First-principles data

Calculations on cadmium gallium oxide (CdGa2O4) (R3m, #160) with PBEsol yield an enthalpy of formation of -1.6 eV atom⁻¹. Measurements on CdGa2O4 (Fd-3m) find a formation enthalpy of -1356 kJ/mol (298 K, Kubaschewski's thermochemical tables).

Calculations on CdSSe (P213, #198) (temperature: 300) with r2SCAN+rVV10 yield a lattice contribution to the thermal conductivity at 300 K, maximized over direction (Boltzmann equation, r2SCAN functional) of 2.12 W/m-K, an isotope-pure κph at T = 300 K, averaged over directions (BTE, r2SCAN) of 2.14 W/m-K, a four-phonon scattering fraction for heat-carrying modes at 300 K from the Boltzmann transport equation with r2SCAN of 11.1 %, a phonon mean free path at 50% cumulative lattice thermal conductivity at 300 K (BTE, r2SCAN) of 27.1 nm, an aa component of the lattice thermal conductivity tensor at 300 K (BTE with r2SCAN force constants) of 2.12 W/m-K and a lattice thermal conductivity along the b axis at 300 K (BTE, r2SCAN) of 2.12 W/m-K.

With r2SCAN, with independent particles, we obtain for magnesium niobium nitride (Mg3Nb2N5) (C2/m, #12) an optical constant k of the film at 193 nm of 1.28 and an optical constant n of the film at a wavelength of 193 nm of 2.38.

With r²SCAN, we obtain for Ag2InGaTe3Se (P1) a bulk modulus B of 46 GPa.

Calculations on hafnium oxide (HfO2) (Pbca, #61) with r²SCAN yield a bulk modulus B of 200 GPa. In the lab, HfO2 (Pbca) shows a bulk modulus of 220 GPa (at room temperature, by x-ray diffraction under pressure).

With r²SCAN, we obtain for Zn4Be13S16 (C2) a calculated density of 2.88 g/cm3, an energy above the lowest-energy combination of other phases of 45 meV/atom and an atomisation energy per atom of 4.20 eV atom⁻¹.

With DD-RSH-CAM, we obtain for AlBO3 (C2/m, #12) a theoretical bandgap energy of 10.6 eV.

With r2SCAN+rVV10, we obtain for Zn(C2H3O2)2·2H2O (C2/c, #15) a net magnetization of 0.0 μB per atom.

With r²SCAN, we obtain for Ba2GeO4(11-1) (P21/c, #14) a specific surface energy of 0.7 J m⁻².

Calculations on CaCsLaNi6P6 (P4/nmm, #129) with r²SCAN yield an enthalpy of formation of -0.8 eV atom⁻¹.

Calculations on AgBa4Hf4K3O24Ta4 (P-43m, #215) with r²SCAN yield a net magnetization of 0.0 μB per atom.

Calculations on CdZn2TeIBr3 (C2221) with r²SCAN yield an enthalpy of formation of -0.8 eV atom⁻¹.

Calculations on As3CdMg4SbZn (P3m1, #156) with HSE06 yield a theoretical direct gap Eg^dir of 0.87 eV.

With r²SCAN, we obtain for ZnCN2 (I-42d) a net magnetization of 0.0 μB per atom.

Calculations on intermetallic Co2Cu (Immm, #71) with r²SCAN yield a V/N of 11 Å³ per atom.

Calculations on intermetallic YMg5Rh (Cmcm, #63) (spin-orbit: if heavy) with r²SCAN yield a minimum over directions of the phonon-limited resistivity ρ at 300 K (r2SCAN, with SOC correction if any) of 10.56 micro-ohm cm, a maximum-to-minimum directional resistivity ratio from r2SCAN with any spin-orbit coupling correction of 2.77, a Ziman resistivity ρe-ph at T = 77 K (r²SCAN plus SOC correction, if any) of 2.96 micro-ohm cm, a (1/ρ)(dρ/dT) of the phonon-limited resistivity at 300 K in r2SCAN with any SOC correction of 0.361 % per K, a Drude relaxation time at 300 K (r2SCAN, with any spin-orbit correction) of 16.7 fs and a ħω_p (r2SCAN, incl. any SOC correction) of 4.05 eV.

With r²SCAN, we obtain for intermetallic NiRh3Be16Al4 (P-43m, #215) a phonon-limited resistivity at 300 K along the most conductive direction (r2SCAN) of 41.33 micro-ohm cm, a resistivity ratio of the least conductive to the most conductive direction at the r2SCAN level of 1.00, a Ziman resistivity ρe-ph at T = 77 K (r²SCAN) of 2.84 micro-ohm cm, a temperature coefficient of the phonon-limited resistivity at 300 K of 0.501 % per K, a r2SCAN Drude scattering time τ at 300 K of 18.9 fs and a r2SCAN plasma frequency of 2.50 eV.

Calculations on magnesium niobium boride (MgNbB4) (Pmma, #51) with r²SCAN yield a net magnetization of 0.0 μB per atom.

With LDA, we obtain for B2CaO4 (P63, #173) a modulus of elasticity in shear of 87 GPa and a Young's modulus of 223 GPa.

With r2SCAN+rVV10, we obtain for intermetallic InPbBi (I41md, #109) a net magnetization of 0.0 μB per atom.

Calculations on BaNd2CuO5 (Pnma) with r2SCAN+U yield a modulus of elasticity in shear of 59 GPa and a Young's modulus of 151 GPa.

Calculations on the (10-12) surface of magnesium vanadium boride (MgV2B6) (R-3m, #166) with r²SCAN yield a work function φ of 4.5 eV.

Calculations on La5O13Si3(0001) (P63/m, #176) with r²SCAN yield a specific surface energy of 0.8 J m⁻².

With r2SCAN+U, we obtain for the (01-12) surface of CaMn2O3 (P-3m1) a VBM depth below vacuum of 3.7 eV.

Calculations on intermetallic YMnCo4(301) (I-4m2, #119) with r²SCAN yield a specific surface energy of 2.0 J m⁻².

Calculations on the (110) surface of strontium neodymium telluride (SrNd2Te4) (P2/m, #10) with r2SCAN+rVV10 yield a specific surface energy of 0.6 J m⁻².

With r²SCAN, we obtain for niobium nitride (NbN) (P-62m, #189) a bulk modulus B of 300 GPa. Measurements on NbN (hexagonal epsilon, P63/mmc) find a bulk modulus of 373 GPa (ceramic, 300 K, ultrasonic measurements).

Calculations on scandium iridium boride (ScIr3B) (Pbam, #55) with r2SCAN, with independent particles yield an optical constant k of the film at 365 nm of 3.19 and an optical constant n of the film at a wavelength of 365 nm of 2.93.

With r²SCAN, we obtain for lutetium beryllium chromium oxide (LuBeCrO4) (Pnma, #62) a modulus of elasticity in shear of 89 GPa and a Young's modulus of 232 GPa.

With r²SCAN, we obtain for Be7N6Si(113) (P42/nnm, #134) a VBM depth below vacuum of 4.8 eV.

With a model fitted to full electron-phonon transport (PBEsol, on bands fitted to HSE06's, with spin-orbit coupling), we obtain for intermetallic Ba2AuBi (Fm-3m, #225) (carriers: electrons) a maximum n-type power factor (direction-averaged, from a model fitted to full matrix elements) of 92 μW/(cm K²).

Calculations on lead zirconium sulfide (PbZrS3) (Pnma, #62) (temperature: 600, bands: hse06, carriers: electrons, doping: 19) with strained cells' stresses (r2SCAN+rVV10) yield a longitudinal elastic modulus (AMSET input) of 130 GPa.